[r2SCAN meta-GGA] TiGa3Si2 [Pmma]: heat of formation = -0.23 eV atom⁻¹
[r2SCAN+rVV10] AlTaWO7 [P21/c]: heat of formation = -2.86 eV atom⁻¹
[r2SCANh] orthorhombic BaBi2O6 [Pmma, no. 51]: heat of formation = -1.31 eV atom⁻¹
[r2SCAN+rVV10] tetragonal Na4AlNH4 [P4/mmm, no. 123]: heat of formation = -0.26 eV atom⁻¹
[r2SCAN+rVV10] tetragonal Zn3Fe2In4Te12 [I-42m, no. 121]: heat of formation = -0.35 eV atom⁻¹
[r2SCAN meta-GGA] orthorhombic BaB5O7N [Pna2_1, no. 33]: heat of formation = -2.54 eV atom⁻¹
[r2SCAN meta-GGA] monoclinic TiCr2Ir3 [C2/m, no. 12]: heat of formation = -0.50 eV atom⁻¹
[r2SCAN meta-GGA] tetragonal TiNb2Fe2Co2Zn [P-4m2, no. 115]: heat of formation = -0.10 eV atom⁻¹
[r2SCAN+rVV10] Cd2TeSe [I-42d]: heat of formation = -0.61 eV atom⁻¹
[r2SCAN meta-GGA] cubic TaOs [Pm-3m, no. 221]: heat of formation = -0.26 eV atom⁻¹
[r2SCAN+rVV10] orthorhombic Pd2In [Pnma, no. 62]: heat of formation = -0.58 eV atom⁻¹ [experimental value: formation enthalpy -181.2 kJ/mol (powder, 320 K, liquid-tin solution calorimetry)]
[r2SCAN meta-GGA] tetragonal HfMo2Mn [P4/nmm, no. 129]: heat of formation = -0.05 eV atom⁻¹
[r2SCAN+U] rhombohedral Ca2Mn3F10 [R-3m, no. 166]: heat of formation = -3.45 eV atom⁻¹
[r2SCAN+U] monoclinic MgNiZrO4 [P2_1/c, no. 14]: heat of formation = -2.83 eV atom⁻¹
[r2SCAN meta-GGA] tetragonal MnNiCu2Al2 [P4/mmm, no. 123]: heat of formation = -0.34 eV atom⁻¹
[r2SCAN+U] rhombohedral Y2VMoO6 [R3, no. 146]: heat of formation = -3.07 eV atom⁻¹
[r2SCAN+rVV10] HfZrSn2O6 [Pc]: heat of formation = -2.85 eV atom⁻¹
[r2SCAN meta-GGA] tetragonal La2HfO4 [I4/mmm, no. 139]: heat of formation = -3.35 eV atom⁻¹
[r2SCAN+rVV10] triclinic Cr2IrSe5 [P-1, no. 2]: heat of formation = -0.60 eV atom⁻¹
[r2SCAN+rVV10] tetragonal V2O5 [P4/nmm, no. 129]: heat of formation = -2.50 eV atom⁻¹ [experimental value: V2O5 (Pmmn): formation enthalpy -373 kcal/mol (298 K)]
[r2SCAN meta-GGA] monoclinic Mn2Ti3N5 [C2/m, no. 12]: heat of formation = -1.34 eV atom⁻¹
[r2SCAN meta-GGA] orthorhombic Ba2WPN5 [Pnma, no. 62]: heat of formation = -1.00 eV atom⁻¹
[r2SCAN meta-GGA] tetragonal Cr3MnAl2 [P4mm, no. 99]: heat of formation = -0.15 eV atom⁻¹
[r2SCAN+U] cubic NiCr3O6 [Ia-3, no. 206]: heat of formation = -2.00 eV atom⁻¹